Task: estimate the optB86b-vdW result for Tl3AsSe3 (space group R3m).
Answer: isotropic shear modulus 7.27 GPa, isotropic Young's modulus 19.8 GPa, isotropic Poisson's ratio 0.358, elastic constant C11 31.8 GPa, elastic constant C12 17.1 GPa and elastic constant C13 19.7 GPa
Measurements on Tl3AsSe3 (R3m) find a C11 of 33.9 GPa (acoustic velocity).

Task: estimate the LAK result for yttrium aluminum garnet (Y3Al5O12).
Answer: isotropic shear modulus 115 GPa, isotropic Young's modulus 285 GPa, isotropic Poisson's ratio 0.245, elastic constant C11 336 GPa, elastic constant C12 111 GPa and elastic constant C13 111 GPa
In the lab, it shows a shear modulus of 115.7 GPa (ceramic), a Young's modulus of 280 GPa (garnet, 300 K), a Poisson's ratio of 0.25 (garnet, single crystal, laser rod material), a C11 of 333.5 GPa (garnet) and a C12 of 106.4 GPa (cubic, single crystal, 298 K).

Q: What does r2SCAN0 give for C15 HfV2 (space group Fd-3m)?
A: The isotropic shear modulus is 75.6 GPa, the isotropic Young's modulus is 187 GPa, the isotropic Poisson's ratio is 0.237, the elastic constant C11 is 225 GPa, the elastic constant C12 is 56.8 GPa and the elastic constant C13 is 74.3 GPa.
As measured, it has a Poisson's ratio of 0.37 (300 K, ultrasonic), a C11 of 128 GPa (Laves C15, 200 K) and a C12 of 102 GPa (Laves C15, 200 K).

Q: What does vdW-DF3-opt2 give for BaZnF4 (space group Cmc21)?
A: The isotropic shear modulus is 25.2 GPa, the isotropic Young's modulus is 66.2 GPa, the isotropic Poisson's ratio is 0.313, the elastic constant C11 is 133 GPa, the elastic constant C12 is 44.9 GPa and the elastic constant C13 is 64.3 GPa.

Task: estimate the r2SCANh result for zircon TbVO4.
Answer: isotropic shear modulus 54.2 GPa, isotropic Young's modulus 145 GPa, isotropic Poisson's ratio 0.334, elastic constant C11 266 GPa, elastic constant C12 49.2 GPa and elastic constant C13 91.0 GPa
As measured, it has a C11 of 240 GPa and a C12 of 55 GPa.

Q: What does revPBE+D3 give for rhombohedral Bi (space group R-3m)?
A: The isotropic shear modulus is 21.5 GPa, the isotropic Young's modulus is 55.3 GPa, the isotropic Poisson's ratio is 0.286, the elastic constant C11 is 87.4 GPa, the elastic constant C12 is 24.7 GPa and the elastic constant C13 is 31.0 GPa.
As measured, it has a shear modulus of 12 GPa (static), a Young's modulus of 31.4 GPa (293 K), a Poisson's ratio of 0.33 (polycrystal, 295 K), a C11 of 63.5 GPa (trigonal, single crystal, 293 K, ultrasonic), a C12 of 24.9 GPa (single crystal, 295 K) and a C13 of 24.7 GPa (single crystal, 295 K).

Task: estimate the vdW-DF3-opt2 result for inverse spinel Fe2TiO4 (space group Imma).
Answer: isotropic shear modulus 44.8 GPa, isotropic Young's modulus 124 GPa and isotropic Poisson's ratio 0.379

Task: estimate the PBE+D3 result for PbHfO3 (space group Pbam).
Answer: isotropic shear modulus 74.9 GPa, isotropic Young's modulus 188 GPa, isotropic Poisson's ratio 0.257, elastic constant C11 200 GPa, elastic constant C12 86.5 GPa and elastic constant C13 59.0 GPa